Computed values

According to LDA, AuCuFe2O4 (space group P-6m2) has a net spin moment of 0.9 μB/atom. At the PET-MAD-S 1.6 (machine-learned potential) level, SnGeSeTe (space group Pmmm) shows an average volume per atom of 27 Å^3/atom. At the RPA@PBEsol level, Ru2NiSi2 (space group P3m1) (remark: doubtful: it includes the strain energy of another functional's geometry) shows an E_f of 0.1 eV/atom. According to r2SCAN+rVV10, COS (space group R3m) (+2% biaxial strain in the (10-10) plane) has an elastic strain energy of 0.419 meV per atom and a mean in-plane normal stress in the tension-positive convention of 0.420 GPa. According to SevenNet-l3i5 (machine-learned potential), BaAgPbGa2 (space group Imm2) has a lowest zone-center optical phonon frequency (negative if imaginary) of 40.35 cm⁻¹. According to PET-OMat-S (machine-learned potential), WV3O8 (space group Cmmm) (+2% biaxial strain in the (001) plane) has an elastic strain energy of 7.360 meV per atom and a mean in-plane normal stress in the tension-positive convention of 5.401 GPa. At the rVV10 level, C8H20Cl4Se2Sn (space group P2_1/c) shows an average volume per atom of 12 Å^3/atom. Measurements on it find a volume of 11.92 Å³/atom (120 K, diffraction). According to GGA-PBEsol, LaCuV2O7Cl (space group P4/mmm) has an average volume per atom of 13 Å^3/atom. At the GGA-PBEsol level, Na6AsPS8 (space group Pm) (+2% uniaxial strain along [001], other dimensions held) (remark: doubtful) shows an electron effective mass of 1.81 m₀. According to r²SCAN, SrN (space group C2/m) has an electronic DOS in a window of about ±0.2 eV centered on the Fermi energy of 0.500 states/eV per atom. At the r²SCAN level, ZrGa2-type TiAl2 (+6.75% shear strain between [001] and [010]) shows a ⟨d_NN⟩ of 2.685 angstrom, a d_min(Ti–first shell) of 2.654 angstrom and a first-shell Ti bond distance (max.) of 2.988 angstrom. At the HSE level, Ca2MgAg4Cd3 (space group P-4m2) (remark: without LO-TO splitting) shows a highest Γ-point phonon frequency of 207 cm⁻¹.